HSE predicts that a (010)-oriented surface of CdZn4Se4S in No. 44 (Se-terminated, with Zn and Zn beneath, from the bulk band edges) has an ionization potential of 6.4 eV. r²SCAN gives a (0001)-oriented surface of NiAs-type TiSe (terminated by a half-occupied layer of Se, with Ti beneath) a surface energy γ of 1.3 J m-2. r2SCAN+rVV10 with HSE06 band edges predicts that antisite silver on the calcium sublattice in CaAgSbTe3 in No. 11 (at the chemical potential limit most favorable to the defect) has an E_form (E_F at midgap) of -0.24 eV. r²SCAN predicts that defect chalcopyrite ZnGa2S4 has an energy above the ground-state hull of 0.0 meV per atom, an energy of cohesion of 3.60 eV/atom and a calculated density of 3.77 g cm⁻³. Experimentally, ZnGa2S4 (I-4) has a density of 3.8 g/cm³ (thiogallate). HSE predicts that Ca on Hf's site next to S on O's site in monoclinic HfO2 in P21/c (remark: the host may rearrange around Ca_Hf–S_O(+6); Ca_Hf–S_O(+6) may not be converged; the host may rearrange around Ca_Hf(0); the host may rearrange around S_O(+6); S_O(+6) may not be converged) has an E_bind for Ca_{Hf}× + S_{O}•••••• ⇌ (Ca_{Hf}–S_{O})•••••• (> 0 is attractive) of 1.85 eV. r²SCAN predicts that a dilute solid solution of germanium in D03 Cu3Al (remark: it replaces Al; with a chemical potential of -0.61 eV for the replaced atom) has a heat of solution with respect to the pure elemental solute of 0.34 eV. r2SCAN with HSE06 band edges predicts that an oxygen monovacancy in Dy2OS2 in No. 62 (remark: further charges may be stable) has a ZPL (h⁺ capture at q = +1) of 2.00 eV, a structural relaxation energy after a defect of charge +1 captures a hole of 0.73 eV, a ⟨ħω⟩ (h⁺ capture, initial q = +1) of 29 meV, a Huang–Rhys factor (lower bound) for hole capture in the +1 charge state of 24.8, a classical barrier height E_b for nonradiative h⁺ capture at q = +1 of 0.56 eV and an emission peak energy for radiative hole capture in charge state +1 of 1.28 eV. r²SCAN gives a randomly mixed alloy of Ga0.108Al0.892P in No. 216 an average Al–P nearest-neighbor distance of 2.37 Å and an average Ga–P nearest-neighbor distance of 2.37 Å. r²SCAN predicts that a (10-10)-oriented surface of intermetallic CaScMg6 in No. 187 (terminated by 2 Mg, with CaMg beneath and, on the other side, terminated by 2 Mg, with Mg beneath) has a mean surface energy γ of 0.77 J m-2 and an azimuthally averaged mean surface stress (tensile > 0) of 0.0 N/m. r²SCAN gives a (20-1)-oriented surface of zirconium titanium nitride (ZrTi4N) in No. 15 (terminated by a half-occupied layer of N, with ZrTi4 beneath) a surface energy γ of 2.3 J m-2. PBE0 predicts that a strontium–tungsten defect pair (Sr_{Hf}–W_{Hf}) in hafnium zirconium oxide (HfZrO4) in No. 7 (ordered alloy phase) (remark: the host may rearrange around Sr_Hf–W_Hf(+2)) has a (+2/0) defect level above the top of the valence band of 1.36 eV. r2SCAN+U+rVV10 predicts that MoCl3 in P-31c has an out-of-plane distance between a layer's outermost nuclei of 2.83 Å, a relaxation strain of the exfoliated layer of 0.2 %, a bulk interlayer spacing of 5.84 Å and a shortest interlayer contact of 3.64 Å. r2SCAN+rVV10 predicts that gold indium sulfide (AuInS2) in No. 49 has an E_vac − E_CBM (monolayer) of 3.34 eV, an out-of-plane distance between a layer's outermost nuclei of 2.79 Å, a bulk interlayer spacing of 4.32 Å and a shortest interlayer contact of 3.32 Å. r²SCAN gives a (100)-oriented surface of blue gold (AuIn2) (terminated by a half-occupied layer of Au, with 2 In beneath) a surface energy γ of 0.8 J m-2. r2SCAN+U predicts that cobalt fluoride (CoF2) in No. 136 has a mean atomic volume of 12 Å³/atom. In the lab, it shows a volume of 11.68 Å³/atom (293 K, diffraction). HSE predicts that cadmium-site indium in cesium cadmium bromide (CsCdBr3) in No. 194 has a (+1/-1) defect level above the top of the valence band of 2.73 eV and a (+1/-1) defect level below the bottom of the conduction band of 1.39 eV. r²SCAN predicts that BaSrTi2O6 in P4/mmm has an energy above the ground-state hull of 5 meV per atom, an energy of cohesion of 6.45 eV/atom and a calculated density of 5.61 g cm⁻³. r2SCAN+rVV10 predicts that the (10-1) surface of Sb2AsS2 in C2/m (ending in S over Sb) has a perpendicular relaxation of the outermost sulfur atoms away from the slab's central plane of 0.27 Å. HSE gives the (101) surface of marcasite-type RuP2 in Pnnm (ending in P over Ru, from the bulk band edges) an ionization potential of 5.3 eV. HSE gives an arsenic–vacancy defect pair (As_{Te}–V_{Cd}) in sphalerite-type CdTe (remark: As_Te–v_Cd can rearrange into a lower defect; shallow levels aren't counted) a minimum stable charge of -2 e. r²SCAN predicts that a (101)-oriented surface of intermetallic ErFe4Al8 in No. 139 (ErFe2Al2-terminated, with Al beneath and, on the other side, Al-terminated, with Al and Fe2Al2 beneath) has a mean surface energy γ of 1.88 J m-2 and an azimuthally averaged mean surface stress (tensile > 0) of 0.6 N/m. r²SCAN predicts that a (001)-oriented surface of intermetallic Ti3Cu4 in No. 139 (Cu-terminated, with Ti beneath) has a mean surface energy γ of 2.18 J m-2 and an azimuthally averaged mean surface stress (tensile > 0) of 3.3 N/m. r²SCAN predicts that a (101)-oriented surface of barium manganese phosphide (BaMn2P2) in No. 139 (terminated by a half-occupied layer of Ba, with Mn beneath) has a local moment on the manganese atoms nearest the surface of 3.81 μ_B. r²SCAN gives a (011)-oriented surface of titanium cobalt boride (TiCo2B4) in No. 71 (terminated by a half-occupied layer of Ti, with Co beneath) an electron work function of 4.1 eV.